PBEsol predicts that Cd3ZnS2Se2 (R3m) (+3% biaxial strain in the (11-20) plane) has a lattice constant a of 4.182 Å, a lattice constant c of 42.10 Å, a density of 5.030 g/cm³, a mean distance to the nearest neighbour of 2.512 Å, a shortest distance from Se to its first shell of neighbours of 2.622 Å and a longest distance from Se to its first shell of neighbours of 2.667 Å. PBEsol gives TiSn3S8 (R-3m) a lattice constant a of 7.324 Å, a lattice constant c of 17.22 Å, a density of 4.113 g/cm³, a mean distance to the nearest neighbour of 2.496 Å, a shortest distance from Sn to its first shell of neighbours of 2.566 Å and a longest distance from Sn to its first shell of neighbours of 2.568 Å. PBEsol predicts that InGa2Al2Sb5 (Imm2) has a lattice constant a of 4.397 Å, a lattice constant b of 4.401 Å, a lattice constant c of 31.04 Å, a density of 5.070 g/cm³, a mean distance to the nearest neighbour of 2.678 Å and a shortest distance from Al to its first shell of neighbours of 2.668 Å. PBE gives SnGeSi4N8 (Pm) (+1% biaxial strain in the (001) plane) a lattice constant a of 7.957 Å, a lattice constant b of 3.065 Å, a lattice constant c of 7.988 Å, a density of 4.085 g/cm³, a mean distance to the nearest neighbour of 1.772 Å and a shortest distance from Ge to its first shell of neighbours of 1.876 Å. r2SCAN predicts that Hf3ZrTi2N6 (P-1) has a lattice constant a of 3.152 Å, a lattice constant b of 5.446 Å, a lattice constant c of 8.325 Å, a density of 10.10 g/cm³, a mean distance to the nearest neighbour of 2.201 Å and a shortest distance from N to its first shell of neighbours of 2.174 Å. PBE predicts that WMoO6 (P4mm) has a lattice constant a of 5.314 Å, a density of 5.382 g/cm³ and a mean distance to the nearest neighbour of 1.815 Å. PBE gives Ru6Rh7Co (P3m1) (+2% biaxial strain in the (0001) plane) a lattice constant a of 2.769 Å, a lattice constant c of 29.74 Å, a density of 11.65 g/cm³, a mean distance to the nearest neighbour of 2.642 Å, a shortest distance from Ru to its first shell of neighbours of 2.560 Å and a longest distance from Ru to its first shell of neighbours of 2.769 Å. PBEsol gives IrCo2CuAl2 (P-4m2) a lattice constant a of 4.140 Å, a lattice constant c of 10.53 Å, a density of 7.870 g/cm³ and a mean distance to the nearest neighbour of 2.398 Å. PBEsol predicts that MgCdSn2O6 (R3) has a lattice constant a of 5.398 Å, a lattice constant c of 14.43 Å, a density of 6.434 g/cm³, a mean distance to the nearest neighbour of 2.071 Å, a shortest distance from Mg to its first shell of neighbours of 2.083 Å and a longest distance from Mg to its first shell of neighbours of 2.197 Å. r2SCAN predicts that SnHfSi2O8 (Pm) (Pm order with 22% unlike pairs) has a lattice constant a of 4.440 Å, a lattice constant b of 2.964 Å, a lattice constant c of 9.095 Å, a density of 6.678 g/cm³ and a mean distance to the nearest neighbour of 1.857 Å. PBE gives V6Rh7Ga16 (Fm-3m) a lattice constant a of 12.13 Å. PBEsol gives Co2GeS2Se (P2_1) (-2.4% biaxial strain in the (010) plane) a lattice constant a of 5.389 Å, a lattice constant b of 5.570 Å, a lattice constant c of 5.397 Å, a density of 6.841 g/cm³, a mean distance to the nearest neighbour of 2.209 Å and a shortest distance from Se to its first shell of neighbours of 2.272 Å. PBEsol predicts that hexagonal MoSi2 has a lattice constant a of 4.575 Å, a lattice constant c of 6.566 Å, a density of 6.368 g/cm³, a mean distance to the nearest neighbour of 2.551 Å and a shortest distance from Mo to another atom of 2.561 Å. As measured, MoSi2 (P6222) has a = 4.642 Å (CrSi2 type (C40), high-temperature) and a density of 6.29 g/cm³ (C40, hexagonal, X-ray). PBEsol predicts that In2Ga2PAs3 (Pm) (-2.4% biaxial strain in the (001) plane) has a lattice constant a of 5.658 Å, a lattice constant b of 4.004 Å, a lattice constant c of 8.400 Å, a density of 5.452 g/cm³, a mean distance to the nearest neighbour of 2.439 Å and a shortest distance from P to its first shell of neighbours of 2.357 Å. r2SCAN gives SiGe7 (Cm) (-2% biaxial strain in the (010) plane) a lattice constant a of 14.52 Å, a lattice constant b of 4.007 Å, a lattice constant c of 6.741 Å, a density of 5.128 g/cm³, a mean distance to the nearest neighbour of 2.398 Å and a shortest distance from Ge to its first shell of neighbours of 2.374 Å. PBE gives Tb3VPdC (P21) a lattice constant a of 8.053 Å, a lattice constant b of 7.660 Å, a lattice constant c of 8.149 Å and a β of the conventional cell of 90.10 °. rVV10 gives W2SeTe3 (P3m1) (+2.4% biaxial strain in the (0001) plane) a lattice constant a of 3.618 Å, a lattice constant c of 13.82 Å, a density of 8.792 g/cm³, a mean distance to the nearest neighbour of 2.725 Å, a shortest distance from Se to its first shell of neighbours of 2.626 Å and a longest distance from Se to its first shell of neighbours of 2.626 Å. PBE+U gives Gd2NiIn8 (P4/mmm) a lattice constant a of 4.650 Å and a lattice constant c of 12.18 Å. r2SCAN predicts that KCNS (Pbcm) has a lattice constant a of 6.693 Å, a lattice constant b of 6.657 Å, a lattice constant c of 7.500 Å, a density of 1.932 g/cm³ and a mean distance to the nearest neighbour of 1.737 Å. When it is measured, a = 6.66, b = 6.635, c = 7.58 Å (diffraction, on the paper's own axes) and the density is 1.88 g/cm³ (298 K). PBEsol gives C3Si2 (R3m) (+1% biaxial strain in the (0001) plane) a lattice constant a of 3.021 Å, a lattice constant c of 37.44 Å, a density of 3.105 g/cm³, a mean distance to the nearest neighbour of 1.742 Å, a shortest distance from C to its first shell of neighbours of 1.529 Å and a longest distance from C to its first shell of neighbours of 1.885 Å. PBE+D3(BJ) gives NbMoSn2S8 (Pmm2) (+0.75% biaxial strain in the (010) plane) a lattice constant a of 3.440 Å, a lattice constant b of 11.56 Å, a lattice constant c of 6.218 Å, a density of 4.585 g/cm³, a mean distance to the nearest neighbour of 2.475 Å and a shortest distance from Nb to its first shell of neighbours of 2.472 Å. PBE predicts that Cu2InGaO4 (P-3m1) (+2.4% biaxial strain in the (0001) plane) has a lattice constant a of 3.268 Å, a lattice constant c of 11.53 Å, a density of 5.850 g/cm³, a mean distance to the nearest neighbour of 1.930 Å, a shortest distance from O to its first shell of neighbours of 1.856 Å and a longest distance from O to its first shell of neighbours of 2.107 Å. PBE predicts that RhCu2Al6 (C2/m) (at 15 GPa) has a lattice constant a of 7.898 Å, a lattice constant b of 5.672 Å, a lattice constant c of 6.346 Å, a density of 4.882 g/cm³ and a mean distance to the nearest neighbour of 2.415 Å. PBEsol predicts that CeLaH4 (R-3m) has a lattice constant a of 3.875 Å, a lattice constant c of 19.06 Å, a density of 5.691 g/cm³ and a mean distance to the nearest neighbour of 2.348 Å. PBE predicts that AlSc2N3 (Immm) (-0.5% uniaxial strain along [001]) has a lattice constant a of 3.086 Å, a lattice constant b of 4.474 Å, a lattice constant c of 9.190 Å, a density of 4.160 g/cm³, a mean distance to the nearest neighbour of 2.137 Å and a shortest distance from Sc to its first shell of neighbours of 2.173 Å. PBEsol predicts that GeSi3O8 (Pmmm) (at 5 GPa) has a lattice constant a of 2.724 Å, a lattice constant b of 5.963 Å, a lattice constant c of 5.989 Å, a density of 4.862 g/cm³, a mean distance to the nearest neighbour of 1.778 Å and a shortest distance from Ge to its first shell of neighbours of 1.830 Å. PBE predicts that InTe (Fm-3m) has a lattice constant a of 6.287 Å, a density of 6.480 g/cm³ and a mean distance to the nearest neighbour of 3.143 Å. When it is measured, a = 6.154 Å. When InTe (tetragonal, I4/mcm) is measured, the density is 6.29 g/cm³. r2SCAN predicts that Cu3Te2 (P4mm) has a lattice constant a of 4.054 Å, a lattice constant c of 5.962 Å, a density of 7.554 g/cm³ and a mean distance to the nearest neighbour of 2.621 Å. PBEsol predicts that SiGe3C4 (P-43m) (-3% biaxial strain in the (111) plane) has a lattice constant a of 4.435 Å, a density of 5.604 g/cm³, a mean distance to the nearest neighbour of 1.890 Å, a shortest distance from C to its first shell of neighbours of 1.860 Å, a longest distance from C to its first shell of neighbours of 1.963 Å and a strain normal to the (111) plane of 0.820 %. r2SCAN predicts that Zr2TaNbSi4 (P2/m) has a lattice constant a of 6.443 Å, a lattice constant b of 3.710 Å, a lattice constant c of 6.459 Å, a density of 6.481 g/cm³, a mean distance to the nearest neighbour of 2.606 Å and a β of the conventional cell of 109.3 °. r2SCAN gives PtCu5Al2 (R-3m) a lattice constant a of 4.142 Å, a lattice constant c of 20.32 Å, a density of 9.352 g/cm³, a mean distance to the nearest neighbour of 2.474 Å, a shortest distance from Al to its first shell of neighbours of 2.476 Å and a longest distance from Al to its first shell of neighbours of 2.978 Å. PBEsol gives NaNbO2S (P4/mmm) (at 20 GPa) a lattice constant a of 3.796 Å, a lattice constant c of 4.718 Å, a density of 4.394 g/cm³, a mean distance to the nearest neighbour of 2.148 Å, a shortest distance from Na to its first shell of neighbours of 2.684 Å and a longest distance from Na to its first shell of neighbours of 2.684 Å.